Calculated properties

Experimentally, HgGa2S4 (I-4) has a volume of 22.21 Å³/atom (diffraction). When defect chalcopyrite HgGa₂S₄ is calculated with WC, the average volume per atom is 22.5 Å^3/atom. When InGaO₃ [R3c] is calculated with r²SCAN, the lowest q = 0 optical phonon frequency ν_opt (minus sign if imaginary) is 139.2 cm-1. When ZrSSe [P3̄m1] is calculated with optB88-vdW (remark: without LO-TO splitting), the highest Γ-point phonon frequency is 318 cm-1. When YTe [P6̄m2] ((0001) in-plane biaxial strain of +2.25%, no out-of-plane cell relaxation) is calculated with GGA-PBE, the lowest q = 0 optical phonon frequency ν_opt (minus sign if imaginary) is 143.1 cm-1. When Pb2HfSnO6 [P4/mmm] is calculated with GGA-PBEsol, the electron effective mass m* is 0.28 m0. When Ga4TeSe2S [P3m1] is calculated with PET-OMat-S+D3(BJ) (machine-learned potential), the Voigt–Reuss–Hill shear modulus is 17.45 GPa, the polycrystalline Young's modulus (Hill) is 43.97 GPa, the elastic stiffness constant C11 is 86.09 GPa, the elastic stiffness constant C12 is 23.18 GPa, the elastic stiffness constant C13 is 10.09 GPa and the elastic stiffness constant C33 is 39.52 GPa. When GaScO₃ [P3m1] is calculated with GGA-PBE, the electron effective mass m* is 0.39 m0. We ran GGA-PBEsol on Fe₃C [Pnma] (-1.6% equibiaxial strain in (001)) (remark: doubtful) and found that its strain energy is 5.759 meV atom⁻¹. When ZrWSi₂ [Pmmm] (at 3 GPa) is calculated with GGA-PBE, the calculated VBM–CBM gap is 0.00 eV. When Cu2InAlSe4 [P-3m1] is calculated with GGA-PBE, the directionally averaged hole effective mass (harmonic mean) is 0.615 m0, the Voigt–Reuss–Hill shear modulus is 12.97 GPa, the polycrystalline Young's modulus (Hill) is 35.92 GPa, the elastic stiffness constant C11 is 64.34 GPa and the elastic stiffness constant C12 is 28.08 GPa. We ran GGA-PBEsol on an atomically thin sheet of TaMoSeTe₃ (uniaxially strained in-plane by +2%, normal to a shortest lattice vector, remaining dimensions unchanged) (remark: doubtful) and found that its workfunction is 4.93 eV. When AgIn2 [R3m] (+1.5% uniaxial strain along [11-20]) is calculated with revPBE (remark: doubtful: the cells may differ in a second way, such as a distortion that only some of them made, so their differences needn't come from the stated change), the density of states N(E) averaged over approximately E_F ± 0.2 eV is 0.386 states/eV per atom. We ran AM05 on PtNi₆ [C2/m] (ferromagnetic configuration) and found that its magnetic moment is 0.57 μB/atom. Experiment gives NaH2N (Fddd) a density of 1.39 g/cm³ (298 K). We ran GGA-PBEsol on NaH₂N [I4̄] and found that its ρ is 1.327 g/cm3, its mean nearest-neighbour distance is 1.386 angstrom, its unit-cell parameter a is 5.845 angstrom, its c-axis lattice parameter is 11.43 angstrom and its average distance from the Na site to its first coordination shell is 2.641 angstrom. We ran LDA on YNiC₂ [Amm2] and found that its density of states N(E) averaged over approximately E_F ± 0.2 eV is 0.314 states/eV per atom and its mean carrier speed at the Fermi energy is 3.558 10⁵ m/s. When CsSe₂O₆ [Fd3̄m] is calculated with GGA-PBE, the ρ is 5.215 g/cm3, the mean nearest-neighbour distance is 2.022 angstrom, the unit-cell parameter a is 9.951 angstrom and the mean distance d_avg of the 6 nearest atoms from the Se site is 1.896 angstrom. When CoCuTe₄ [P2₁/c] is calculated with GGA-PBEsol, the formation energy is -0.16 eV/atom. We ran PBE+D3(BJ) on Zr3STe5 [P3m1] and found that its average volume per atom is 27.3 Å^3/atom. When Rh3Co7 [P3m1] (-1% biaxial strain in the (0001) plane) is calculated with GGA-PBEsol, the density of states N(E) averaged over approximately E_F ± 0.2 eV is 1.051 states/eV per atom, the electron spin polarization in an energy window around E_F is -21.56 %, the largest single-site spin moment (m_max) is 1.728 μB and the average in-plane normal stress (+ tensile, − compressive) is -5.711 GPa. We ran GGA-PBEsol on BaSrZr₂O₆ [P4/mmm] (remark: doubtful) and found that its directionally averaged hole effective mass (harmonic mean) is 1.223 m0. When Al3Ni (Pnma) is measured, the density is 3.957 g/cm³ (X-ray). When Al₃Ni [Pm3̄m] is calculated with GGA-PBE, the unit-cell parameter a is 3.845 angstrom, the ρ is 4.080 g/cm3 and the mean nearest-neighbour distance is 2.719 angstrom. We ran SevenNet-l3i5 (machine-learned potential) on Na₂GaAlO₄ [P3̄m1] (remark: without LO-TO splitting) and found that its highest Γ-point phonon frequency is 670 cm-1. When ZrSiC₂ [P6₃mc] is calculated with GGA-PBE, the elastic stiffness constant C13 is 114.7 GPa, the elastic stiffness constant C33 is 250.8 GPa, the elastic stiffness constant C44 is 20.88 GPa, the isotropic Poisson ratio (VRH) is 0.363, the polycrystalline longitudinal sound velocity is 7.058 km s⁻¹ and the speed of sound (shear waves, polycrystal) is 3.277 km s⁻¹. When Fe3Pt2Mn3 [P-4m2] is calculated with PET-OMat-S (machine-learned potential) (remark: not the ground state; without LO-TO splitting), the highest Γ-point phonon frequency is 242 cm-1. We ran GGA-PBE on Sn₃STe₂ [P3m1] (P3m1-type order, 17% pairs of dissimilar atoms) and found that its density of states N(E) averaged over approximately E_F ± 0.4 eV is 0.083 states/eV per atom and its energy per atom referenced to the P3̄m1-ordered phase with 33% unlike pairs is 0.461 meV atom⁻¹. We ran LDA on HfSe₂ [P3̄m1] (lattice parameters set to HfS₂ values) and found that its density of states N(E) averaged over approximately E_F ± 0.2 eV is 0.157 states/eV per atom and its mean carrier speed at the Fermi energy is 4.266 10⁵ m/s. We ran r²SCAN on scheelite-type KTcO₄ (at 9 GPa) and found that its lowest q = 0 optical phonon frequency ν_opt (minus sign if imaginary) is 84.45 cm-1. When HfPd₅ [F4̄3m] (at 10 GPa) is calculated with revPBE, the density of states N(E) averaged over approximately E_F ± 0.2 eV is 0.657 states/eV per atom. In the lab, Ba2BiTaO6 (R-3) shows a band gap of 3.2 eV (film, 40 nm, optical absorption). When cubic Ba₂BiTaO₆ [Fm3̄m] is calculated with HSEsol, the calculated VBM–CBM gap is 3.63 eV. When Cs₂RbF₃ [I4/mmm] is calculated with GGA-PBEsol, the average volume per atom is 25.0 Å^3/atom. We ran PET-OMat-S (machine-learned potential) on RuFeSi4 [R-3m] and found that its formation energy is -0.28 eV/atom. When InNbS₄ [R3̄m] (at 5 GPa) is calculated with GGA-PBEsol, the average volume per atom is 18.7 Å^3/atom.